Computed values

According to r2SCAN meta-GGA, Sc4Pt7Si2 in Pbam has an incompressibility of 178 GPa. According to AFQMC on cohesion (against r2SCAN+rVV10), defect chalcopyrite Ga₂HgS₄ has a change in cohesive energy on going from DFT to auxiliary-field QMC of -0.06 eV atom⁻¹. According to r2SCAN meta-GGA, Fe4Al3Si in P4/mmm (no spin) has a D_calc of 6.20 g/cm^3, a cohesive energy (E_coh) of 4.42 eV atom⁻¹ and a D(E_F) of 1.104 per eV per atom. According to r2SCAN+rVV10, a Bi₅InHg₂(111̄) slab in Cm (remark: perhaps lowered by a distortion) has a surface energy σ of 0.43 J m-2. According to HSE06 hybrid DFT, HfGeTe4 in Cmc21 has a calculated bandgap energy of 0.70 eV. As measured, HfGeTe4 (Cmc21) has an optical gap of 0.6 eV (assuming an indirect gap, at room temperature, from a Tauc plot of absorption). According to r2SCAN meta-GGA, a Pb₄AuCs₃(100) slab in Pmmn has a surface energy σ of 0.22 J m-2. At the r2SCAN meta-GGA level, Al₃Ti₁₀Sb₃ in Fmm2 shows an incompressibility of 124 GPa. At the r2SCAN meta-GGA level, AlFeMn in P4/nmm shows an atomic volume of 13.4 A^3/atom. At the r2SCAN+rVV10 level, Fe3GaSi2 in P6/mmm shows a D_calc of 6.06 g/cm^3, an energy relative to competing phases of 31 meV/atom, a cohesive energy (E_coh) of 4.79 eV atom⁻¹ and a D(E_F) of 0.26 per eV per atom. At the r2SCAN meta-GGA level, an AlLiRb₂H₆(101̄0) slab in P3̄m1 shows an ionization potential of 3.39 eV. According to HSE06 hybrid DFT, In3CrO6 in R-3 has a calculated smallest direct band-gap energy E_g,dir of 3.03 eV. According to r2SCAN meta-GGA, a Sn₃ZnSr₂(0001) slab in P6₃/mmc has a surface energy σ of 0.78 J m-2. According to r2SCAN meta-GGA, Mn6GeSi in P4/mmm has a ΔE_f of -0.22 eV atom⁻¹. According to AFQMC on cohesion (against r2SCAN), Na₂O₂ in P6̄2m has a change in cohesive energy on going from DFT to auxiliary-field QMC of 0.00 eV atom⁻¹. According to r2SCAN+rVV10, ordered In₀.₇₅Al₀.₂₅Sb in P4̄3m has a ΔE_f of -0.01 eV atom⁻¹. At the r2SCAN meta-GGA level, Al₃Ni₂La in P6/mmm shows a D_calc of 5.54 g/cm^3, an energy relative to competing phases of 61 meV/atom, a cohesive energy (E_coh) of 4.60 eV atom⁻¹ and a D(E_F) of 0.60 per eV per atom. At the r2SCAN+U level, La2NiCoO6 in P21/c shows a maximum local magnetic moment of 1.54 μB, a spontaneous magnetization of 0.305 T and an energetic preference for ferromagnetism over the lowest-lying alternative ordering of 48 meV per magnetic atom. According to r2SCAN meta-GGA, AlMg₂Sc in F4̄3m has a D_calc of 2.47 g/cm^3, an energy relative to competing phases of 96 meV/atom, a cohesive energy (E_coh) of 2.90 eV atom⁻¹ and a D(E_F) of 0.27 per eV per atom. At the r2SCAN+DMFT at 600 K with a fixed double counting level, Ru₃Ta in P6̄m2 shows a proportion of states on the magnetic ions at the poorer edge of the DMFT band gap, defined as 0 if the gap is absent or set by a broad band of 0.00 %. According to HSE06 hybrid DFT, corundum-type In₂S₃ has a calculated smallest direct band-gap energy E_g,dir of 1.62 eV. Experimentally, In2S3 (β, I41/amd) has a smallest direct gap of 2.0 eV (300 K, optical). According to HSE06 hybrid DFT, PbSiF₆ in R3̄m has a calculated smallest direct band-gap energy E_g,dir of 7.93 eV. At the r2SCAN meta-GGA level, a Be₃ZnSe₄(331) slab in P4̄3m shows a surface energy σ of 0.70 J m-2. At the r2SCAN meta-GGA level, Ta₂Hf₂C₃ in C2/m shows a ΔE_f of -0.88 eV atom⁻¹. According to the RPA on formation and cohesion (on r2SCAN's orbitals), Ta3Ge in I-4 has an E_coh (RPA) of 7.33 eV atom⁻¹ and a ΔE_f^RPA of -0.31 eV atom⁻¹. At the r2SCAN+U level, V₃Pb₂O₉ in Cc shows a net magnetic moment μ of 0.00 μB per atom. At the r2SCAN meta-GGA level, V₂CaO₄ in I4₁/a shows a ΔE_f of -2.80 eV atom⁻¹. At the r2SCAN meta-GGA level, HgNa₂GeSe₄ in I4̄ shows a D_calc of 4.56 g/cm^3, an energy relative to competing phases of 24 meV/atom and a cohesive energy (E_coh) of 2.79 eV atom⁻¹. According to r2SCAN meta-GGA, CrB₄ in Pnnm has an incompressibility of 282 GPa. In experiments on it, the bulk modulus is 232 GPa. According to diffusion Monte Carlo on cohesion (with LDA's fixed nodes), TeF₄ in P2₁2₁2₁ has an E_coh (DMC) of 3.20 eV atom⁻¹. According to HSE06 hybrid DFT, PdP2 in C2/c has a calculated smallest direct band-gap energy E_g,dir of 1.39 eV. At the r2SCAN meta-GGA level, Mg2Cd3TeS4 in Cm shows a D_calc of 4.12 g/cm^3, an energy relative to competing phases of 40 meV/atom and a cohesive energy (E_coh) of 3.14 eV atom⁻¹. At the r2SCAN meta-GGA level, Rh₂LaLiAs₂ in P3̄m1 shows a ΔE_f of -1.02 eV atom⁻¹.